Compound  Space group  Case  experiment  Method  Remark  Result
YCuW₂O₈  P2/c  manganese replacing copper, 1/4 substitution  -  r2SCAN  -  lattice constant a 5.037 angstrom; lattice constant b 5.752 angstrom; cell length c 10.80 angstrom; average bond length at the dopant site (4 nearest neighbors) 2.124 angstrom; relative change in volume per atom -1.208 %
ScFeGe  P4/nmm  platinum replacing iron, 1/8 substitution  -  PBEsol  -  lattice constant a 3.791 angstrom; cell length c 6.556 angstrom; average bond length at the dopant site (12 nearest neighbors) 2.696 angstrom; relative change in volume per atom 1.600 %
ScRhCoIn  F4̄3m  -  -  r2SCAN  -  lattice constant a 6.288 angstrom
RuAl₂  I4/mmm  lead replacing ruthenium, x_Pb = 11.1%  -  r2SCAN  -  lattice constant a 3.217 angstrom; cell length c 8.356 angstrom; average bond length at the dopant site (14 nearest neighbors) 2.917 angstrom; relative change in volume per atom 5.079 %
ZrTiMoPd  F-43m  -  -  r2SCAN  -  lattice constant a 6.463 angstrom
hexagonal WSi2  P6222  -  a = 4.614, c = 6.414 Å (CrSi2 type, hexagonal, 300 K)  r2SCAN  -  lattice constant a 4.579 angstrom; cell length c 6.612 angstrom
Fe₂CoPt₃  P4/mmm  nickel replacing cobalt, x_Ni = 25%  -  r2SCAN  -  lattice constant a 2.718 angstrom; cell length c 22.27 angstrom; average bond length at the dopant site (12 nearest neighbors) 2.668 angstrom; relative change in volume per atom 0.033 %
CrIr7  Fm-3m  Pt substituting for Ir (next to 12 Ir), 1 in 28  -  PBEsol  -  lattice constant a 7.619 angstrom; average bond length at the dopant site (12 nearest neighbors) 2.713 angstrom; relative change in volume per atom 0.209 %
KAuCl₂  P6₃/mmc  tellurium replacing chlorine, 1/16 substitution  -  r2SCAN  -  lattice constant a 4.866 angstrom; cell length c 14.83 angstrom; average nearest-neighbor distance at the doped site 2.463 angstrom; relative change in volume per atom 1.332 %
PdZnF₆  R3̄  -  a = 4.95 Å (powder), density = 4.9 g/cm³ (LiSbF6 type, X-ray)  r2SCAN  -  lattice constant a 4.954 angstrom; cell length c 13.65 angstrom; mass density 4.909 g cm⁻³; average distance from each atom to its closest neighbor 1.932 angstrom; min. internuclear distance 1.921 angstrom
CuSi₂P₃  Cc  germanium replacing phosphorus (site 3 of 3), 1/18 substitution  -  r2SCAN  -  lattice constant a 6.404 angstrom; lattice constant b 11.16 angstrom; cell length c 6.413 angstrom; average bond length at the dopant site (4 nearest neighbors) 2.346 angstrom; relative change in volume per atom 0.922 %
La₅GaSe₄  I4/m  -  -  r2SCAN  -  lattice constant a 9.757 angstrom; cell length c 6.138 angstrom; mass density 6.139 g cm⁻³; average distance from each atom to its closest neighbor 3.061 angstrom; min. internuclear distance 3.052 angstrom
K₂N₂Cl  C2/m  -  -  r2SCAN  -  lattice constant a 7.505 angstrom; lattice constant b 4.230 angstrom; cell length c 8.010 angstrom; mass density 2.005 g cm⁻³; average distance from each atom to its closest neighbor 2.184 angstrom; β (conventional cell) 112.6 °
Ti2Co  I4/mcm  -  -  r2SCAN  -  lattice constant a 5.841 angstrom; cell length c 5.178 angstrom
indium titanate (In₂TiO₅)  Cmcm  fluorine replacing oxygen (2-fold site), 1/30 substitution  -  r2SCAN  -  lattice constant a 3.888 angstrom; lattice constant b 10.70 angstrom; cell length c 10.37 angstrom; average bond length at the dopant site (2 nearest neighbors) 2.153 angstrom; relative change in volume per atom 1.023 %
Sr₂RhNi₃Sb₄  C222  palladium replacing nickel (4-fold site), 1/9 substitution  -  r2SCAN  doubtful: the k-mesh, or the interpolation on it, may be too coarse  lattice constant a 6.414 angstrom; lattice constant b 6.464 angstrom
InSbO3  -  Ge substituting for In in a sheet, 1 in 6  -  PBEsol  -  lattice constant a 5.360 angstrom; out-of-plane distance between the outermost atoms 4.188 angstrom; average bond length at the dopant site (6 nearest neighbors) 2.066 angstrom; areal strain based on area per atom -1.395 %
copper germanium selenide (Cu₂GeSe₃)  P31m  silicon replacing germanium, 1/6 substitution  -  r2SCAN  -  lattice constant a 6.832 angstrom; cell length c 6.465 angstrom; average bond length at the dopant site (4 nearest neighbors) 2.322 angstrom; relative change in volume per atom -0.113 %
TiTaAl₄  Cmcm  -  -  r2SCAN  -  lattice constant a 3.904 angstrom; lattice constant b 12.16 angstrom; cell length c 7.982 angstrom
Mn3Fe2Ge3  P63/mcm  -  -  PBEsol  -  lattice constant a 6.997 angstrom; cell length c 4.783 angstrom; mass density 8.096 g cm⁻³; average distance from each atom to its closest neighbor 2.407 angstrom; average distance d_avg from Fe to the 8 nearest atoms 2.442 angstrom
L21 NbCo₂Ga  -  cadmium replacing gallium, 1/8 substitution  -  r2SCAN  -  lattice constant a 5.945 angstrom; average bond length at the dopant site (8 nearest neighbors) 2.641 angstrom; relative change in volume per atom 1.065 %
PtTa₂Se₆  C2/m  -  -  r²SCAN+rVV10  -  lattice constant a 12.64 angstrom; lattice constant b 3.385 angstrom; cell length c 10.48 angstrom; mass density 8.540 g cm⁻³; average distance from each atom to its closest neighbor 2.525 angstrom; β (conventional cell) 116.6 °
Ruddlesden–Popper Sr₃Ti₂O₇  -  bromine replacing oxygen (site 2 of 3), 1/14 substitution  -  r2SCAN  -  lattice constant a 3.917 angstrom; cell length c 24.05 angstrom; average nearest-neighbor distance at the doped site 3.066 angstrom; relative change in volume per atom 18.51 %
SrCa11  P4/mmm  -  -  r2SCAN  -  lattice constant a 5.648 angstrom; cell length c 16.67 angstrom
Sc5In2GaN8  Cm  O substituting for N (site 7 of 8), 1 in 32  -  r2SCAN  -  lattice constant a 20.74 angstrom; lattice constant b 3.196 angstrom; cell length c 5.550 angstrom; average bond length at the dopant site (6 nearest neighbors) 2.316 angstrom; relative change in volume per atom -0.080 %
Sr₃La₄O₉  R3  -  -  r2SCAN  -  lattice constant a 6.197 angstrom; cell length c 26.86 angstrom
Ca₂BiSb  R3m  -  -  r2SCAN  -  lattice constant a 4.932 angstrom; cell length c 19.39 angstrom; mass density 5.012 g cm⁻³; average distance from each atom to its closest neighbor 3.133 angstrom; min. internuclear distance 3.057 angstrom
Ta₂W₄PS₉Se₂  P1  middle pair  -  r²SCAN+D3(BJ)  -  lattice constant a 9.125 angstrom; lattice constant b 9.107 angstrom; cell length c 10.19 angstrom; closest separation of the P atom pair 4.578 angstrom
tetragonal spinel CuRh₂O₄  -  chlorine replacing oxygen, 1/16 substitution  -  r2SCAN  -  lattice constant a 6.165 angstrom; cell length c 8.325 angstrom; average bond length at the dopant site (4 nearest neighbors) 2.352 angstrom; relative change in volume per atom 2.793 %
ZrAgCu  P-6m2  -  -  r2SCAN  -  lattice constant a 4.543 angstrom; cell length c 2.827 angstrom
Hf₃VC₄  Pm3̄m  yttrium replacing hafnium, 1/12 substitution  -  r2SCAN  -  lattice constant a 4.562 angstrom; average bond length at the dopant site (6 nearest neighbors) 2.348 angstrom; relative change in volume per atom 1.550 %
iron trigallide (FeGa₃)  P4₂/mnm  rhodium replacing gallium (2-fold site), 1/24 substitution  -  PBEsol  -  lattice constant a 6.204 angstrom; cell length c 6.370 angstrom; average bond length at the dopant site (2 nearest neighbors) 2.552 angstrom; relative change in volume per atom -0.516 %